First-principles data

[PBEsol] shandite-type Co3Sn2S2, -0.5% equibiaxial strain in (0001): magnetization M = 0.14 Bohr magnetons per atom [observed: unstrained Co3Sn2S2 (shandite, R-3m): saturation moment per atom 0.12 μB (single crystal, 5 K, VSM hysteresis loop with fit)]
[PET-MAD-S 1.6 (machine-learned potential)] Nb3WS8 (space group Cmmm), at 6 GPa: V/N = 18.8 Å³/atom
[r2SCAN] ordered W0.25Mo0.75C (space group Pmm2), +1.6% equibiaxial strain in (001): V/N = 10.6 Å³/atom
[PBEsol] Hf2MoTi2N5 (space group Imm2) (remark: doubtful: it includes the strain energy of another functional's geometry): E_form = -1.62 eV/atom
[MACE-MPA-0 (machine-learned potential)] B20 MnSi (space group P213), -1.2% uniaxial strain along [110]: V/N = 11.7 Å³/atom [observed: unstrained MnSi (P213): volume 11.82 Å³/atom (diffraction)]
[HSE06@PBE] zinc-blende GaN (space group F-43m), -1.5% uniaxial strain along [111]: calculated lowest direct band-gap energy E_dir = 2.747 eV [observed: unstrained GaN (zincblende, F-43m): band gap 3.28 eV (0 K)]
[MACE-MPA-0+D3(BJ) (machine-learned potential)] tellurium(II) bromide (space group P42/mnm): V/N = 41.0 Å³/atom
[SevenNet-0 (machine-learned potential)] W2MoCo (space group Fm-3m), +1.6% uniaxial strain along [111]: V/N = 14.9 Å³/atom
[PBEsol] L11 NiCu (space group R-3m): E_form = 0.02 eV/atom
[SevenNet-l3i5 (machine-learned potential)] C15 ZrV2 (space group Fd-3m), +1% biaxial strain in the (110) plane: V/N = 16.6 Å³/atom [observed: unstrained ZrV2 (Fd-3m): volume 17.09 Å³/atom (diffraction)]
[SevenNet-l3i5 (machine-learned potential)] D019 Ti3In (space group P63/mmc) (remark: without LO-TO splitting): highest Γ-point phonon frequency = 219 cm-1
[PW91] trisodium antimonate (space group P-43n), -2% equibiaxial strain in (111): mh* (harmonic average over directions) = 3.077 m_e, elastic strain energy = 1.444 meV per atom, mean biaxial stress (tension positive) = -0.719 GPa
[PBEsol] CoAg (space group R-3m), spins alternating (11-20) planes: ρ = 10.17 g cm⁻³, mean nearest-neighbour (NN) spacing = 2.616 angstrom
[HSE06] ordered Zr0.25Ti0.75O2 (space group Cmmm): calculated lowest direct band-gap energy E_dir = 3.522 eV
[CHGNet 0.3.0 (machine-learned potential)] 2H-SiC (space group P63mc), +1.5% biaxial strain in the (0001) plane: elastic strain energy = 4.674 meV per atom, mean biaxial stress (tension positive) = 4.684 GPa
[HSE06] β-MgCl2 (space group P-3m1): calculated band-gap energy = 6.89 eV [observed: MgCl2 (R-3m): band gap 9.2 eV]
[PBEsol] Al2LuScO6 (space group P-6m2): calculated band-gap energy = 2.58 eV
[PBE] Co4GaGe3 (space group Pmc21), at 3 GPa: a-axis length = 3.780 angstrom, b = 11.13 angstrom, cell length c = 4.954 angstrom, ρ = 8.335 g cm⁻³, mean nearest-neighbour (NN) spacing = 2.382 angstrom, shortest bond length from Ga to its first coordination sphere = 2.391 angstrom
[PBE] Sc4In3N7 (space group R-3m), R-3m ordering, 43% unlike pairs: E_form = -0.93 eV/atom
[PET-MAD-S 1.6+D3(BJ) (machine-learned potential)] ordered Mg0.2Hg0.8S (space group I-4), uniaxial strain ε = -3% along [110]: elastic strain energy = 1.978 meV per atom, uniaxial stress (+ tensile, − compressive) = -0.773 GPa
[r2SCAN] Pb4ZrO6 (space group R-3c) (remark: doubtful: it includes the strain energy of another functional's geometry): E_form = -1.78 eV/atom
[PBE] TlKPb2I6 (space group P4/mmm): V/N = 52.0 Å³/atom
[PET-OMat-S (machine-learned potential)] TiMoPt4 (space group F-43m): E_form = -0.15 eV/atom
[LDA] ordered Bi2Se0.75Te0.25 (space group P3m1): V/N = 30.8 Å³/atom